Simulation summary

According to HSE06@PBE, cristobalite-type BAsO4 [I-4, tetragonal] (+0.75% biaxial strain in the (110) plane) has a calculated smallest direct gap of 6.888 eV.

At the PBEsol level, Li8HfO6 [R-3] (+2.4% biaxial strain in the (11-20) plane, other dimensions held) shows a calculated smallest direct gap of 5.270 eV.

According to HSE06@PBE, double perovskite Ba2ZnWO6 (+1.2% uniaxial strain along [110]) has a calculated smallest direct gap of 4.923 eV.

At the HSE06@PBE level, HfZrSi2O8 [C222] (-1% uniaxial strain along [100]) shows a calculated smallest direct gap of 5.454 eV.

At the HSE06@PBE level, GeSn3Si2N8 [C2, monoclinic] shows a calculated smallest direct gap of 2.501 eV.

According to GW (G0W0 from PBE), B3 ZnO (+3.6% shear strain between [001] and [110]) has a calculated smallest direct gap of 1.761 eV. Experiment gives unstrained ZnO (zinc blende, F-43m) a band gap of 3.27 eV.

At the PBE+D3(BJ) level, ordered In0.25Ga0.75Se [P3m1, trigonal] (-2% biaxial strain in the (0001) plane) shows a calculated smallest direct gap of 1.007 eV.

At the PBEsol0 level, Al3AsP2 [P3m1, trigonal] shows a calculated smallest direct gap of 3.932 eV.

According to PBE0@PBE, tetragonal LiH2N (+2.25% shear strain between [001] and [110]) has a calculated smallest direct gap of 5.787 eV.

According to PBE, cubic CaTiO3 [Pm-3m] (-1% biaxial strain in the (001) plane) has a calculated smallest direct gap of 2.397 eV. Experiment gives unstrained CaTiO3 (orthorhombic perovskite, Pnma) a smallest direct gap of 3.5 eV (Gamma-Gamma, approximate).

According to RPBE+D3, Ga3AlAs3Sb [Pm, monoclinic] (remark: doubtful: the gap is so narrow that the bands may be crossed or inverted) has a calculated smallest direct gap of 0.028 eV.

According to PBEsol0, ordered AlAs0.5Sb0.5 [P3m1, trigonal] has a calculated smallest direct gap of 1.768 eV.

At the HSE03 level, CaSrGe2O6 [P4/mmm] shows a calculated smallest direct gap of 2.452 eV.

At the HSE06@PBE level, Li2TaNbO6 [R3, rhombohedral] (+1.2% biaxial strain in the (0001) plane) shows a calculated smallest direct gap of 5.441 eV.

According to vdW-DF-cx, layered perovskite K2MgF4 has a calculated smallest direct gap of 6.772 eV.

At the PW91 level, LaScO3 [P3m1, trigonal] shows a calculated smallest direct gap of 3.817 eV. When LaScO3 (Pnma) is measured, the band gap is 6.0 eV (onset of optical conductivity).

According to r2SCAN, ordered W0.5Mo0.5S2 [P-6m2, hexagonal] (on the lattice of WVS4) has a calculated smallest direct gap of 1.654 eV. When unstrained W0.5Mo0.5S2 (alloy, P63/mmc) is measured, the smallest direct gap is 1.85 eV (photoluminescence).

At the PBEsol level, Ca2TiPbO6 [P4/mmm] (on the lattice of Sr2TiPbO6) shows a calculated smallest direct gap of 1.320 eV.

According to GLLB-SC, Ba2SrSn3O9 [P4/mmm] (+3% biaxial strain in the (001) plane) has a calculated smallest direct gap of 2.964 eV.

According to PBEsol, MnGeO3 ilmenite has a calculated smallest direct gap of 1.036 eV.

According to HSE06, Y2InN3 [Immm, orthorhombic] has a calculated smallest direct gap of 2.591 eV.

At the rVV10 level, GeBi2Sb2Te7 [P3m1, trigonal] shows a calculated smallest direct gap of 0.263 eV.

According to GW (G0W0 from LDA), zinc-blende SiGe [F-43m] has a calculated smallest direct gap of 1.866 eV.

At the LDA level, Rb2Te [Fm-3m] (on the lattice of K2Te) shows a calculated smallest direct gap of 2.501 eV.